Computed values

| Formula | Space group | System | Theory | Remark | Result | measured |
|---|---|---|---|---|---|---|
| GaMnMoC | P6₃mc | substitutional B on the C site, 1 in 8 | MACE-MPA-0 (machine-learned potential) | - | substitution energy E_sub -0.24 eV | - |
| BiLa₃Se₂ | P3̄m1 | substitutional S on the Se site, 1 in 8 | HSE | - | average DOS within approximately ±0.4 eV of the Fermi level 0.372 states/eV per atom | - |
| CuTeSeCl | P2₁/c | freestanding sheet, 3 layers | DFT-LDA | - | CBM depth below vacuum 4.46 eV | - |
| silicon(IV) selenide | P2₁/c | substitutional Ru on the Si site (site 2 of 2), 1 in 8 | r2SCAN+rVV10 | - | substitution energy E_sub 2.14 eV | - |
| Ga₃Ti₂ | P4/m | (110)-oriented surface, 8.8 Å film | r²SCAN | - | average DOS within approximately ±0.2 eV of the Fermi level 0.785 states/eV per atom | - |
| NaRhSe2 | R-3m | (11-20) surface, 3.8 Å film | HSE | doubtful | work function Φ 4.44 eV | - |
| VRuNiGa | I-4m2 | - | r2SCAN+rVV10 | - | average volume per atom 12.6 Å³/atom | - |
| SrSeO3 | Pnma | - | HSE | - | theoretical width of the largest electronic gap close to E_F 5.376 eV; theoretical energy of the lowest unoccupied state relative to the highest occupied state 5.376 eV | - |
| hexagonal perovskite Ta₄Ba₅O₁₅ | - | - | evGW0@r2SCAN | - | theoretical width of the largest electronic gap close to E_F 5.038 eV; theoretical energy of the lowest unoccupied state relative to the highest occupied state 5.038 eV | band gap 3.9 eV (layered perovskite type, powder) |
| Fe2P-type Pd₂Ge | - | substitutional Pb on the Pd site (11-fold site), 8.33% Pb | r2SCAN+SOC | - | average DOS within approximately ±0.4 eV of the Fermi level 0.317 states/eV per atom | - |
| PdPtSc₂ | Fm3̄m | (110)-oriented surface, 6.9 Å film | r²SCAN | - | average DOS within approximately ±0.2 eV of the Fermi level 0.715 states/eV per atom | - |
| BeNaP | P4/nmm | (100)-oriented surface, 13.1 Å film | r²SCAN | - | VBM depth below vacuum 3.81 eV | - |
| AuLuSi | P6̄m2 | - | PET-MAD-S 1.6 (machine-learned potential) | doubtful: it relaxed to a cell whose proportions differ from the given one's by over 8% | average volume per atom 19.3 Å³/atom | volume 18.79 Å³/atom (diffraction) |
| Cs4RhO4 | I4/m | F substituting for O, 1 in 16 | r²SCAN | not the ground state | substitution energy E_sub -2.20 eV | - |
| V₂CaO₄ | I4₁/amd | substitutional Cr on the vanadium site, 1 in 8 | HSE | - | theoretical width of the largest electronic gap close to E_F 2.553 eV; theoretical energy of the lowest unoccupied state relative to the highest occupied state 2.553 eV; cell spin magnetic moment 1 μB; maximum local spin moment 2.850 μB | undoped V2CaO4 (calcium ferrite type, Pnma): optical gap 0.07 eV (polycrystal, onset of interband conductivity, optical conductivity) |
| GaCo₄Sc₅ | P4/mmm | (110)-oriented surface, 8.8 Å film | r²SCAN | - | average DOS within approximately ±0.2 eV of the Fermi level 0.569 states/eV per atom; maximum local spin moment 1.470 μB | - |